Calculated properties

r²SCAN, for its lowest face gives Ca2Fe2O7 in Fd-3m a specific surface energy of 0.91 J/m2 and a Φ of 5.91 eV.
DFT-r2SCAN predicts that the (001) surface plane of ZrTaRu2 in P4/mmm has a surface energy of 2.27 J/m2.
DFT-r2SCAN predicts that NbMn2Ni9 in P4/mmm has a V/N of 11.5 A^3/atom.
DFT-r2SCAN predicts that La3Ru2Sn3 in C2/m has a crystallographic density D_x of 7.75 g cm⁻³, an E_compound − E_competing phases of 21 meV per atom, a cohesion energy of 4.93 eV per atom and a DOS at E_F of 0.59 per eV per atom.
HSE06 with spin-orbit coupling gives Ba3V2O8 in R-3m a minimum direct gap minus fundamental gap from HSE06 with spin-orbit coupling of 0.18 eV and an E_g(HSE06) − E_g(HSE06+SOC) of 0.01 eV.
r²SCAN+rVV10 predicts that Y2C electride in R-3m has a largest atom-resolved magnetic moment of 0.02 μB, a spontaneous magnetization of 0.05 T and an absolute value of the spin polarization at E_F of 6 %.
Experiment gives Hg6Si2O7 (C2/m) a volume of 16.74 Å³/atom (diffraction). DFT-r2SCAN predicts that edgarbaileyite (Hg6Si2O7) has a V/N of 17.1 A^3/atom.
DFT-r2SCAN gives Ac2O3 in Ia-3 an electronic contribution to the dielectric constant from r2SCAN of 3.77.
In experiments on CaF2 (Fm-3m), the smallest direct gap is 12.1 eV (far-UV reflectance). DFT-HSE06 gives CaF2 in Pnma a computed minimum direct band gap of 10.02 eV.
the study of a defect in DD-RSH-CAM (with r²SCAN's lattice and size correction) gives H(i) in CuBC4N4 in P-43m a DD-RSH-CAM donor ionization energy of 4.92 eV, a defect acceptor level above the VBM (DD-RSH-CAM) of 5.38 eV, a distance of the deepest charge transition level from the closer band edge, calculated with DD-RSH-CAM of 2.69 eV and a DD-RSH-CAM formation energy of H_i⁺ at the VBM referenced to H2 gas of -1.23 eV.
DFT-HSE06 gives GaNbO3 in C2/m a V/N of 17.5 A^3/atom.
G0W0 with the Bethe-Salpeter equation (from r²SCAN) gives Y2SiO4(CO3) in P-1 a computed G0W0+BSE optical gap of 6.03 eV, a lowest direct excitonic transition energy from G₀W₀ and the Bethe–Salpeter equation of 6.03 eV and a computed excitonic binding energy entering the optical bandgap of 2.11 eV.